First-principles data

PW91 gives Cu (Fm-3m) a density of states within about 0.2 eV of the Fermi level of 0.303 states/eV per atom, a mean Fermi velocity of 10.98 10⁵ m/s, a Drude plasma energy (mean over directions) of 8.951 eV and a resistivity times mean free path, ρλ (mean over directions) of 6.779 10⁻¹⁶ Ω m². In the lab, it shows a plasma energy of 8.8 eV (Drude fit to optical data).

PBE gives In (Fm-3m) a density of states within about 0.4 eV of the Fermi level of 0.496 states/eV per atom.

r²SCAN gives AlB2-type MgB2 (uniaxially strained by -0.8% along [0001]) a phonon-limited resistivity at 300 K of 6.2 μΩ cm. Experiment gives unstrained MgB2 (AlB2 type, P6/mmm) a resistivity of 10 μΩ cm (300 K, clean sample).

r²SCAN predicts that TaVN (P4/nmm) has a volume of 11.5 Å³/atom.

r²SCAN gives CsCl-type RuGa an electron-phonon coupling constant λ of 0.507 and an electrons' mean free path at 300 K of 5.880 nm.

PBEsol gives Al2Ge (I4/mcm) (on the lattice of Hf2Ge) a mean distance to the nearest neighbour of 2.700 Å and a mean distance from the Al site to its 15 nearest neighbours of 3.181 Å.

LDA gives AlNi (R-3m) a volume of 11.8 Å³/atom. When AlNi (Pm-3m) is measured, the volume is 11.96 Å³/atom (diffraction).

LDA predicts that Ti3InN4 (Pm-3m) has a transverse speed of sound in a polycrystal of 4.942 km/s and an elastic Debye temperature of 760.3 K.